Simulation summary

[PBE0] spinel HgCr2S4: unit-cell parameter a = 10.283 Å [measured: a = 10.206 Å (spinel)]
[r2SCAN+D4] Ni3S2 (R32): unit-cell parameter a = 5.658 Å, c-axis lattice parameter = 7.038 Å [measured: a = 5.746, c = 7.134 Å (heazelwoodite, rhombohedral)]
[RPBE] ThSi2-type BaGe2 (I41/amd): unit-cell parameter a = 4.880 Å, c-axis lattice parameter = 15.034 Å [measured: a = 4.769, c = 14.737 Å]
[r2SCANh] hexagonal close-packed Lu: unit-cell parameter a = 3.494 Å, c-axis lattice parameter = 5.633 Å [measured: a = 3.51, c = 5.56 Å (hexagonal)]
[PBE+D3] PtAs2 (Pa-3): unit-cell parameter a = 5.991 Å [measured: a = 5.97 Å (cP12)]
[DFT (LDA)] ErBiW2O9 (Pnma): unit-cell parameter a = 31.571 Å, b-axis lattice constant = 5.567 Å, c-axis lattice parameter = 3.861 Å [measured: a = 32.112, b = 5.64, c = 3.958 Å (293 K, diffraction, on the paper's own axes)]
[BEEF-vdW] YbVO4 (I41/amd): unit-cell parameter a = 7.200 Å, c-axis lattice parameter = 6.340 Å [measured: a = 7.034, c = 6.243 Å (tetragonal)]
[revPBE+D3] YCrO4 (I41/amd) (remark: D3 may have made this false): unit-cell parameter a = 7.131 Å, c-axis lattice parameter = 6.380 Å [measured: a = 7.089, c = 6.281 Å (zircon, 300 K, powder XRD)]